WReMoS6, nanosheet by r2SCAN (remark: doubtful: it includes the strain energy of another functional's geometry) => mixing energy relative to isostructural WMo2S6 and WRe2S6 sheets -1.959 meV per atom
HfSnS4 [Imma, #74], Ga-on-Sn substitution, on 1 of 4 sublattice sites by PET-OMat-S+D3(BJ) (machine-learned potential) => ΔE_sub 0.6 eV
Ba2ZrRuO6 [P4/mmm, #123] by WC => density of states within about 0.4 eV of the Fermi energy 0.328 states/eV per atom, spin polarization ratio near the Fermi energy -20.87 %, highest spin magnetic moment among all atomic sites 1.081 Bohr magnetons
Mg3ZnSe2S2 [P4/mmm, #123] by PBE+D3 => K0 73 GPa
(100)-oriented In2AlN3 surface [Cmc2_1, #36], 15.4 Å slab by PBE+D4 => valence band maximum below the vacuum level 5.2 eV
lonsdaleite Ge by PBE => volume 24 Å3/atom; vs experimental value: Ge (Fd-3m): volume 22.63 Å³/atom (298 K, diffraction)
W2Mo3 [Fmmm] by PBEsol => calculated energy gap 0.0 eV
MgGeN2 [R3m, #160], neutral Ge self-interstitial, supercell size: 28 atoms by r2SCAN => largest displacement magnitude among host-lattice atoms 1.609 angstrom
(110)-oriented Y2ScInN4 surface [P4mm, #99], 4.7 Å slab by SCAN => EA 2.3 eV
(001)-oriented GeSi2 surface [C2/c, #15], 16.2 Å thick hydrogen-passivated film by PBE => calculated min. direct gap 0.678 eV
ilmenite-type MnGeO3 [R-3, #148] by revTPSS => highest spin magnetic moment among all atomic sites 4.464 Bohr magnetons; vs experimental value: ordered moment 4.6 μB (for Mn, at 4.2 K, by neutron diffraction, on a powder)
BiSbSe2Te [R3m, #160], nanosheet, layer count 2 by LDA => valence band maximum below the vacuum level 5.6 eV
TaNb5N6 [Pmm2, #25] by MACE-MPA-0 (machine-learned potential) => E_f -1.1 eV atom⁻¹
Mg4CdZnO6 [P2/m, #10], neutral O-site vacancy (site 2 of 4), 24-atom cell, chemical potentials of the pure elements by PBEsol => E_form 4.3 eV
ZrFe6Si5Ge [P-6m2, #187] by PBEsol (remark: not the ground state) => volume 12 Å3/atom
Pb2SSe [P3m1, #156] by HSE06@PBE => calculated min. direct gap 1.535 eV; vs experimental value: PbS0.5Se0.5 (alloy, Fm-3m): band gap 0.33 eV (300 K)
ScCd3 [P63/mmc], (0001) surface, 4.8 Å film by rev-vdW-DF2 => calculated energy gap 0.0 eV
(110)-oriented PtPdCo2 surface [Pmmm, #47], 6.5 Å slab by r2SCAN+rVV10 => density of states within about 0.2 eV of the Fermi energy 0.898 states/eV per atom, spin polarization ratio near the Fermi energy -69.49 %, highest spin magnetic moment among all atomic sites 2.228 Bohr magnetons
SnC [I-4m2, #119], biaxially strained by -1.5% in the (001) plane by HSE06@PBE => calculated maximum bandgap in the neighbourhood of the Fermi energy 1.620 eV, calculated highest occupied to lowest unoccupied eigenvalue gap 1.620 eV
AgCuAl [Imm2], (100) surface, 7.6 Å film by r2SCAN => mean NN distance 2.549 angstrom, z_max − z_min of the slab's atomic positions 6.137 angstrom, shortest interatomic distance d_min 2.447 angstrom
Cd3Mn2ZnO6 [Cm, #8] by PET-OMat-S (machine-learned potential) => polycrystalline transverse sound velocity 2.085 km s⁻¹, Debye characteristic temperature from elastic data 283.0 K
Si2N2O [Cmc21], (010) surface, 11.0 Å film by PBEsol => EA 3.1 eV
Sn4S5Se3 [R3m], neutral Se-on-S antisite (site 3 of 3), 24-atom cell by PBE => calculated maximum bandgap in the neighbourhood of the Fermi energy 0.624 eV, calculated highest occupied to lowest unoccupied eigenvalue gap 0.624 eV; vs experimental value: undoped SnS1.25Se0.75 (alloy, P-3m1): optical gap 1.71 eV (300 K, piezoreflectance)
NaNbO3 [R3c, #161] by PBE => E_f -2.5 eV atom⁻¹; vs experimental value: NaNbO3 (rhombic, Pbcm): formation enthalpy -1325 kJ/mol (298 K)
TiTaAl4 [Amm2] by PBEsol => density of states within about 0.2 eV of the Fermi energy 0.425 states/eV per atom
fcc Pt by PBE => density of states within about 0.4 eV of the Fermi energy 1.485 states/eV per atom
YB2C2 [P4/mbm, #127] by PBEsol => density of states within about 0.4 eV of the Fermi energy 0.168 states/eV per atom
CsPbBrCl2 [P4/mmm] by WC (remark: doubtful: it includes the strain energy of another functional's geometry) => alloy formation enthalpy from the Pm-3m parent compounds CsPbBr3 and CsPbCl3 2.362 meV per atom
TiMoN2 [P-6m2, #187] by MACE-MPA-0 (machine-learned potential) => E_f -1.0 eV atom⁻¹
In4B2As5P [P1] by PET-OMAD-S (machine-learned potential) => K0 71 GPa
1T-SnS2, nanosheet, layer count 3 by PBE+D3(BJ) => calculated energy gap 1.5 eV; vs experimental value: SnS2 (P-3m1): band gap 2.27 eV (monolayer)
Sn2CGe [R3m, #160] by PET-OMat-S (machine-learned potential) => volume 23 Å3/atom